When tetragonal BaMnSb2 [P4/nmm] (lattice fixed to that of SrMnSb2) is calculated with DFT-PBEsol, the net spin moment is 0.00 μB per atom. We ran DFT-PBEsol on monoclinic MoP2 (molybdenum diphosphide) [C2/m] (+2.4% [001] uniaxial strain, lateral dimensions fixed) and found that its near-Fermi-level density of states (DOS, window half-width ≈ 0.2 eV) is 0.223 states/eV per atom, its energy relative to the unstrained structure is 9.629 meV atom⁻¹ and its applied uniaxial stress (σ > 0 for tension) is 8.785 GPa. When triclinic C6H12N2S4 [P-1] (at 2 GPa) is calculated with HSE06+D3(BJ), the mean atomic volume is 9.5 Å³ per atom. We ran MACE-MPA-0 (machine-learned potential) on tetragonal Fe2SnTi [P4/mmm] and found that its G_VRH is 73.86 GPa, its aggregate Young's modulus Y (VRH) is 187.9 GPa, its stiffness matrix element C11 is 257.9 GPa, its stiffness matrix element C12 is 71.49 GPa, its stiffness matrix element C13 is 108.6 GPa and its stiffness matrix element C33 is 159.7 GPa. We ran DFT-HSE06 on tetragonal CoPtY2 [P4/mmm] and found that its mean atomic volume is 20.8 Å³ per atom. We ran PET-OMat-S (machine-learned potential) on tetragonal CN2V2W [I4/mmm] and found that its bulk elastic modulus is 300 GPa. We ran DFT-HSE06 on monoclinic MgNa4Se6Si2 [C2] and found that its calculated bandgap energy is 3.79 eV. Measurements on it find a band gap of 2.85 eV (UV-vis-NIR diffuse reflectance). We ran MACE-MPA-0 (machine-learned potential) on trigonal Ca2CdO3 [P-3m1] and found that its bulk elastic modulus is 109 GPa. We ran DFT-r2SCAN on double perovskite IrLa2O6Zn (at 5 GPa) and found that its longest La–neighbour distance in the first coordination sphere is 2.755 Å and its volume change is -2.751 %. When monoclinic Al2NbTa2W3 [Pm] is calculated with rSCAN, the near-Fermi-level density of states (DOS, window half-width ≈ 0.2 eV) is 0.876 states/eV per atom. We ran DFT-r2SCAN on trigonal CdMg7S5Se3 [P3m1] and found that its electron band mass is 0.32 m_0. We ran HISS on monoclinic AlBMn [C2/m] ((001)-plane biaxial strain: +1.2%) and found that its calculated minimum direct band gap is 1.296 eV, its energy relative to the unstrained structure is 3.707 meV atom⁻¹ and its average in-plane stress (σxx + σyy)/2 (tensile > 0) is 4.871 GPa.